Calculated properties

monoclinic Y2Cr2C3 (space group C2/m), +2% biaxial strain in the (001) plane, other dimensions held | r2SCAN+rVV10+SOC | density of states within about 0.2 eV of the Fermi level: 0.650 states/eV per atom
orthorhombic Pb2ZnSSe2 (space group Cmc2_1) | PET-MAD-S 1.6 (machine-learned potential) | volume: 28.4 Å³/atom
monoclinic Ca2InAgTe4 (space group P2/m) | MS2 | density of states within about 0.2 eV of the Fermi level: 0.220 states/eV per atom
tetragonal Lu3PdNi2 (space group P4/mmm) | HSE06 | volume: 18.8 Å³/atom
TaNO2F6 (space group C2/m), at 1 GPa | r²SCAN | computed smallest direct gap: 4.345 eV
C4H6AuF6N2P (space group Pa-3), -2% uniaxial strain along [110] | rVV10 | uniaxial stress, positive in tension: -0.334 GPa
HgMoO4 (space group P2/c) | B3PW91 | computed band gap: 3.32 eV
SrCoCdGa2 (space group P4/mmm) | r²SCAN | formation energy: -0.24 eV/atom
inverse perovskite Ti3AlN, +1.2% uniaxial strain along [001] | BLYP | computed band gap: 0.00 eV
Cu3Au-type PtCu3, +3% uniaxial strain along [110] | MEAM (force field) | volume: 12.8 Å³/atom
orthorhombic HfSn2GeO8 (space group Cmmm) | MACE-MPA-0 (machine-learned potential) | bulk modulus: 180 GPa
tetragonal BaSe2O (space group P-42_1m) | PBEsol | density of states within about 0.2 eV of the Fermi level: 0.368 states/eV per atom
TiFeGa (space group I4mm) | PBEsol | computed band gap: 0.00 eV
MgCu2SiSSe3 (space group Cm), -0.8% biaxial strain in the (001) plane | HSE06 | volume: 21.2 Å³/atom
triclinic C24H12Cl4N4O2S8 (space group P-1) | r2SCAN+D3(BJ) | lattice constant a: 3.683 Å | lattice constant b: 12.09 Å | lattice constant c: 15.66 Å | density: 1.909 g/cm³ | mean distance to the nearest neighbour: 1.305 Å | shortest distance from S to its first shell of neighbours: 1.715 Å [experiment: a = 3.757, b = 12.243, c = 15.804 Å (293.1 K, X-ray diffraction, on the paper's own axes)]
tetragonal VNi5Cu2 (space group I4/mmm), +2.4% biaxial strain in the (001) plane | MACE-MPA-0 (machine-learned potential) | volume: 11.6 Å³/atom
trigonal MgTlO6Br (space group P312) | r2SCAN-L | volume: 11.8 Å³/atom
orthorhombic Mg2Hg2ZnSe5 (space group Imm2) | PBEsol | bulk modulus: 52 GPa
hexagonal NbAlCo (space group P6_3/mmc) | r²SCAN | formation energy: -0.29 eV/atom
hexagonal PuRhGa (space group P-62m) | r²SCAN (remark: not the ground state) | computed band gap: 0.00 eV
monoclinic C13H10N4O5 (space group C2) | r2SCAN+D3(BJ)-ATM | computed smallest direct gap: 2.132 eV
IrTaO4 (space group P2/c) | PBEsol | lowest optical phonon at the zone centre (negative if imaginary): 97.21 cm⁻¹
trigonal Pb5ZnSeTe5 (space group P3m1) | HSE06 | volume: 32.7 Å³/atom
tetragonal NbIr2Co (space group P4/mmm) | HSE06 | computed band gap: 0.00 eV